DFT results

| formula | symmetry | system | theory | remark | result | lab value |
|---|---|---|---|---|---|---|
| Au2Hf | I4/mmm, #139 | - | PET-OMAD-S (machine-learned potential) | - | C44 62.06 GPa; Hill-averaged Poisson ratio 0.398 | - |
| BaFeSO | P21/m | - | HSE06 hybrid DFT | - | total magnetic moment per atom 0.00 μB per atom | - |
| Hf3SnO8 | P-43m | - | DFT-LDA | - | average volume per atom 10.6 Å^3/atom | - |
| Zn2MgO3 | I-4m2, #119 | at 4 GPa | HSE06 hybrid DFT | - | calculated lowest direct bandgap 3.122 eV | Zn2MgO3 (alloy, P63mc): band gap 3.99 eV (film, optical transmission) |
| ZnCdMg2Se4 | Amm2, #38 | - | r2SCAN+rVV10 | - | conduction-band effective mass 0.17 m_0 | - |
| Zn3Pd3ZrMg5 | Imm2, #44 | - | SOGGA | - | density of states within about 0.4 eV of the Fermi energy 0.430 states/eV per atom | - |
| Pd2YMg | Fm-3m, #225 | - | HSE06 hybrid DFT | doubtful: it includes the strain energy of another functional's geometry | ΔHf -0.94 eV atom⁻¹ | - |
| Fr2Cs3RbH6 | Cm | - | r2SCAN meta-GGA | - | average volume per atom 32.2 Å^3/atom | - |
| PtNiMnSc | F-43m, #216 | - | rMS-RPBEl | - | ΔHf -0.62 eV atom⁻¹ | - |
| titanium monoxide | P-6m2, #187 | - | HSE06 hybrid DFT | doubtful: it includes the strain energy of another functional's geometry | ΔHf -2.59 eV atom⁻¹ | TiO (phase not stated): formation enthalpy -519.7 kJ/mol (298 K) |
| Be2AsN3 | Cmc21 | - | G0W0+BSE | - | n at 589 nm including e–h interaction 2.208 | - |
| B11 TiAu | P4/nmm | - | DFT-LDA | - | ΔHf -0.50 eV atom⁻¹ | - |
| TaHfTiSe6 | P3m1, #156 | - | r2SCAN meta-GGA | - | density of states within about 0.2 eV of the Fermi energy 0.345 states/eV per atom | - |
| Al4Ti5La | P4/mmm, #123 | - | PET-OMat-S (machine-learned potential) | - | frequency of the lowest Γ-point optical mode (negative values denote imaginary frequencies) 70.30 1/cm | - |
| Ta2ZrNbGe2 | I4mm, #107 | - | PET-MAD-S 1.6 (machine-learned potential) | - | ΔHf -0.56 eV atom⁻¹ | - |
| W5Al2 | R-3m, #166 | - | PET-OMAD-S (machine-learned potential) | - | frequency of the lowest Γ-point optical mode (negative values denote imaginary frequencies) 96.79 1/cm | - |
| Al4In2N3As3 | P3m1, #156 | - | r2SCAN meta-GGA | - | density 4.659 g/cm3; mean distance to the closest neighbouring atom 2.139 angstrom; cell length a 3.701 angstrom; unit-cell edge length c 18.16 angstrom; average As-site bond length (4 nearest neighbors) 2.397 angstrom | - |
| Al3Co2Ti | P4/mmm, #123 | - | DFT (PBEsol) | without LO-TO splitting | maximum zone-center phonon frequency (no LO-TO splitting) 399 1/cm | - |
| W6MoRh | Cmmm | - | DFT (PBEsol) | - | ΔHf 0.09 eV atom⁻¹ | - |
| Ga3InSb4 | Cm, #8 | - | PET-OMat-S (machine-learned potential) | - | ΔHf -0.12 eV atom⁻¹ | - |
| GeSi3 | P-4m2, #115 | +1.5% shear strain between [100] and [001] | DFT (PBEsol) | - | calculated VBM–CBM gap 0.19 eV | - |
| half-Heusler RhScTe | - | +0.75% biaxial strain in the (001) plane | rev-vdW-DF2 | without LO-TO splitting | maximum zone-center phonon frequency (no LO-TO splitting) 215 1/cm | - |
| SiSbH | R3m | - | r2SCAN+D3(BJ) | doubtful: two programs disagree under rev-vdW-DF2 | unit-cell edge length c 14.92 angstrom | - |
| BaMg2Sb2 | I4/mmm | - | HSE06 hybrid DFT | - | calculated lowest direct bandgap 1.259 eV | - |
| Ga2PAs | Pmc21, #26 | - | r2SCAN meta-GGA | - | frequency of the lowest Γ-point optical mode (negative values denote imaginary frequencies) 64.92 1/cm; average ε∞ 10.02; directionally averaged long-wavelength refractive index 3.166 | - |
| Zn2TiHf | P4mm, #99 | on the lattice of HfTiAg2 | HSE06 hybrid DFT | - | calculated VBM–CBM gap 0.00 eV | - |
| strontium pyrovanadate | C2/m, #12 | - | HSE06 hybrid DFT | - | calculated lowest direct bandgap 5.083 eV | Sr2V2O7 (P-1): band gap 2.97 eV (powder, UV-visible absorption edge) |
| Mg2CaNSb | P4/mmm, #123 | - | MN15 | - | strong-absorption onset (α = 10 μm⁻¹) 2.576 eV; reflectivity R(λ = 589 nm) 26.87 %; real part of the complex refractive index at 589 nm 3.152; imaginary part of the refractive index at 589 nm 0.001; real part of the complex refractive index at 193 nm 2.332; imaginary part of the refractive index at 193 nm 2.536 | - |
| TiCa2GeO6 | Fm-3m, #225 | - | M06-2X | - | calculated VBM–CBM gap 8.14 eV | - |
| ZnTiGe | P-6m2, #187 | - | DFT (PBEsol) | - | ρ0λ within the basal plane 14.94 10⁻¹⁶ Ω m²; c-axis resistivity–mean free path product 8.925 10⁻¹⁶ Ω m² | - |
| indium oxide | C2/m, #12 | - | DFT (PBEsol) | - | cell length a 13.62 angstrom; length of lattice vector b 3.312 angstrom; unit-cell edge length c 8.317 angstrom; density 7.527 g/cm3; mean distance to the closest neighbouring atom 2.136 angstrom; β (conventional cell) 101.6 deg | In2O3 (D5_3, Ia-3): density 7.179 g/cm³ |
| AuRb4I3 | Cmmm, #65 | - | TASK | - | calculated lowest direct bandgap 5.440 eV | - |